Calculations on a sheet of SnGeSe4 (space group P21/m) (2 layers) with HSE06+D3 yield a calculated E_gap of 0.91 eV.
With r2SCAN, we obtain for Sc₅S₂(110) surface (space group C2/c) (11.0 Å thick) an average nearest-neighbor distance of 2.564 Å, a vertical distance between the film's topmost and bottommost nuclei of 10.55 Å and a minimum atomic pair distance r_min of 2.510 Å.
With HSE06, we obtain for a neutral Cl vacancy in SrClBr (space group P4/nmm) (24-atom cell, from the pure elements) (remark: doubtful: it includes the strain energy of another functional's geometry) a formation enthalpy of 4.60 eV.
With HSE06+D3(BJ), we obtain for InBi₃Sb₂Te₉ (space group Cm) a calculated E_gap of 0.54 eV.
Calculations on Ga₃Pt₂La₂Ge₃ (space group C2) with r2SCAN yield a mass per unit volume of 9.054 g/cm^3, an average nearest-neighbor distance of 2.637 Å, a unit-cell parameter a of 6.295 Å, a unit cell dimension b of 10.13 Å, a c-axis length of 6.298 Å and an interaxial angle β in the conventional cell of 90.38 deg.
With r2SCAN, we obtain for CoMnGe (space group P6₃/mmc) a DOS within ~0.4 eV of EF of 0.562 states/eV per atom, a near-EF spin polarization of -12.58 % and a highest spin moment of any atom of 3.378 Bohr magnetons. In the lab, it shows an ordered moment of 2.4 μB (hexagonal Ni2In-type, for Mn, NMR).
With HSE06, we obtain for the (10-10) surface of BaO (space group P63/mmc) (7.8 Å film) a valence band maximum below the vacuum level of 3.52 eV. As measured, BaO (Fm-3m) has an ionisation energy of 5 eV (photoemission threshold).
With HSE06, we obtain for SrCaPt6Ga4 (space group P6/mmm) a ΔEf of -1.02 eV per atom.
With r2SCAN+rVV10, we obtain for Ga₂In₂PAs₃ (space group Cmm2) a calculated largest energy gap near the Fermi level of 0.565 eV and a calculated highest occupied to lowest unoccupied eigenvalue gap of 0.565 eV.
Calculations on Au₂Sr₂Ba₅(112̄0) surface (space group P3̄m1) (4.5 Å thick) with HSE06 yield a vacuum work function of 2.38 eV.
With HSE06, we obtain for the (001) surface of YAgSe2 (space group P212121) (13.6 Å film) a calculated E_gap of 2.17 eV.
Calculations on Ga5PAs3Sb (space group Cm) with HSE06 yield a volume of 23.5 Å³/atom.
Calculations on beta-cristobalite-type germanium dioxide(110) surface (space group I4̄2d) (9.0 Å thick) with PBE0@PBE yield a valence band maximum below the vacuum level of 9.91 eV.
Calculations on neutral copper at an interstitial site (Cuᵢ) in Lu₂GeSiO₇ (space group Cm) (33-atom supercell, elemental reference states) with r2SCAN yield a formation enthalpy of 3.93 eV.
Calculations on Na substituting for Pb (site 3 of 3) in Pb5Sn3Te8 (space group Cmmm) (1 in 10) with r2SCAN+rVV10 (remark: doubtful: the cells may differ in a second way, such as a distortion that only some of them made, so their differences needn't come from the stated change) yield an energy of substitution of -0.75 eV.
Calculations on TiVS2 (space group P-31m) with r2SCAN yield a DOS within ~0.4 eV of EF of 0.733 states/eV per atom.
Calculations on germanium on the tin site (Ge_{Sn}) (site 3 of 3) in Sn₄Zn₃AgCa₂ (space group C222) (substituted fraction x = 1/12) with PBEsol yield a unit-cell parameter a of 6.295 Å, a unit cell dimension b of 6.334 Å, a c-axis length of 11.39 Å, a doped-site bond distance d_avg, averaged over the 5 nearest neighbours of 2.547 Å and an atomic volume change ΔΩ/Ω0 of -1.350 %.
Calculations on a neutral Au-on-Sc antisite in Sc2PdAu (space group P4/mmm) (32-atom cell, from the pure elements) with SOGGA11 (remark: doubtful: it includes the strain energy of another functional's geometry) yield a formation enthalpy of 0.59 eV.
Calculations on the (100) surface of Cs2RbNbOF5 (space group I4mm) (6.6 Å film) with AM05 (remark: doubtful: it includes the strain energy of another functional's geometry) yield a surface energy γ of 0.28 J/m2.
Calculations on Bi₃Ti₄Sb (space group R3) with PBEsol yield a DOS within ~0.4 eV of EF of 0.675 states/eV per atom and a formation energy referenced to the P213 phases of TiBi and TiSb of 5.861 meV/atom.
With HSE06, we obtain for Al₆Co₅Fe(010) surface (space group Cmmm) (18.0 Å thick) (remark: doubtful: it includes the strain energy of another functional's geometry) a surface energy γ of 2.73 J/m2.
With GFN1-xTB (tight binding), we obtain for HfGe₆C₇ (space group Imm2) a hole effective mass (harmonic mean over directions) of 3.450 m_0.
With LDA, we obtain for AlGaAsSb (space group Cm) a DOS within ~0.2 eV of EF of 0.360 states/eV per atom and a mean Fermi speed of 9.253 10⁵ m/s.
With LDA, we obtain for arsenic on the selenium site (As_{Se}) (site 3 of 4) in Ga₇InSe₄S₄ (space group Pm) (substituted fraction x = 1/8) (remark: doubtful: it includes the strain energy of another functional's geometry) an energy of substitution of 1.43 eV.